W2AuPd3 intermetallic (space group #25)
functional: GGA-PBEsol
volume per atom: 15 A^3/atom

Zr2NiPb intermetallic (space group #11)
functional: BLYP
remark: doubtful: it includes the strain energy of another functional's geometry
enthalpy of formation: -0.2 eV/atom

Cs2OsO2F4 (space group #12), -2.4% [001] uniaxial strain
functional: OFR2
volume per atom: 18 A^3/atom

Ag2CdSiSe4 (space group #121)
functional: LDA
volume per atom: 24 A^3/atom

K4Pd2Te3Se (space group Cm)
functional: GGA-PBEsol
bulk modulus: 25 GPa

W2Nb2GeSi7 (space group #99)
functional: MACE-MPA-0 (machine-learned potential)
elastic modulus C44: 145.0 GPa
ν_VRH: 0.233
longitudinal wave velocity of the polycrystalline aggregate: 7.257 km/s
transverse acoustic velocity vT in polycrystalline form: 4.284 km/s
Debye temperature ΘD from the average sound velocity: 582.8 K

Ta2Nb3W intermetallic (space group #166)
functional: GGA-PBEsol
lowest optical phonon frequency at Γ (imaginary shown as negative): 114.5 cm⁻¹

V2PdCu intermetallic (space group #123)
functional: MACE-MPA-0 (machine-learned potential)
remark: without LO-TO splitting
highest-frequency Γ mode without LO–TO splitting: 218 cm⁻¹

luzonite-type InGa3N4, under uniaxial strain of +2% in the [110] direction, other dimensions fixed
functional: HSE
computed Eg^dir: 1.984 eV
measured: InGa3N4 (alloy, P63mc): band gap 2.55 eV (film, 105 nm, 295 K, optical transmission)

CuSbTe (space group Pmn21), on the lattice of NiSbTe
functional: r²SCAN
density of electronic states g(E) within roughly 0.2 eV on either side of the Fermi level: 0.377 states/eV per atom
orientationally averaged unscreened plasma frequency: 4.388 eV
ρ0λ averaged over transport directions: 17.65 10⁻¹⁶ Ω m²

TaNbV3 intermetallic (space group #8), under 3 GPa pressure
functional: HSE
volume per atom: 15 A^3/atom

ZrFeRhGa intermetallic (space group #216), under 3 GPa pressure
functional: HSE
lowest optical phonon frequency at Γ (imaginary shown as negative): 199.3 cm⁻¹

scandium sulfide (Sc3S2) (space group #166), +1.2% [0001] uniaxial strain
functional: r²SCAN
density of electronic states g(E) within roughly 0.2 eV on either side of the Fermi level: 0.857 states/eV per atom
orientationally averaged unscreened plasma frequency: 2.350 eV
ab-plane unscreened plasma frequency: 2.180 eV
Drude plasma frequency for light polarized along c: 2.658 eV
ρ0λ averaged over transport directions: 22.04 10⁻¹⁶ Ω m²
basal-plane ρλ: 24.03 10⁻¹⁶ Ω m²

Cd3PbSTe3 (space group P3m1)
functional: LDA
remark: without LO-TO splitting
highest-frequency Γ mode without LO–TO splitting: 255 cm⁻¹

Mg3Rh3In intermetallic (space group #166)
functional: r²SCAN+SOC
volume per atom: 17 A^3/atom

EuLaZn3In intermetallic (space group #156)
functional: r²SCAN
lowest optical phonon frequency at Γ (imaginary shown as negative): 46.17 cm⁻¹

Zn7Se2Te5 (space group #160)
functional: r²SCAN
effective mass of electrons: 0.14 m_0

Sn4Te2S3Se3 (space group P3m1)
functional: BEEF-vdW
remark: doubtful: it relaxed to a cell whose proportions differ from the given one's by over 8%
volume per atom: 30 A^3/atom

barium tin sulfide (BaSnS3) (space group #12)
functional: r²SCAN
effective mass of electrons: 0.78 m_0

BaSnWO6 (space group P312)
functional: GGA-PBEsol
elastic modulus C13: 48.90 GPa
elastic modulus C33: 87.74 GPa
elastic modulus C44: 30.01 GPa
ν_VRH: 0.324
longitudinal wave velocity of the polycrystalline aggregate: 4.592 km/s
transverse acoustic velocity vT in polycrystalline form: 2.342 km/s

Zr3ScIn2Al2 intermetallic (space group #107)
functional: TPSS
remark: doubtful: it includes the strain energy of another functional's geometry
enthalpy of formation: -0.4 eV/atom

Ni9CdIn2 intermetallic (space group #164)
functional: GGA-PBEsol
elastic modulus C13: 106.8 GPa
elastic modulus C33: 316.8 GPa
elastic modulus C44: 60.75 GPa
largest atomic spin magnetic moment: 0.342 Bohr magnetons
ν_VRH: 0.324
longitudinal wave velocity of the polycrystalline aggregate: 5.296 km/s

RhPt5 intermetallic (space group #123)
functional: PBEsol+DMFT
computed VBM–CBM gap: 0.0 eV

V2NiPd5 intermetallic (space group #139)
functional: r²SCAN+rVV10
remark: doubtful
density of electronic states g(E) within roughly 0.4 eV on either side of the Fermi level: 0.922 states/eV per atom
spin polarisation in the vicinity of the Fermi level: 74.54 %
largest atomic spin magnetic moment: 1.738 Bohr magnetons
mixing energy relative to VPd3 and VNi3 in the Pm-3m structure: 27.86 meV atom⁻¹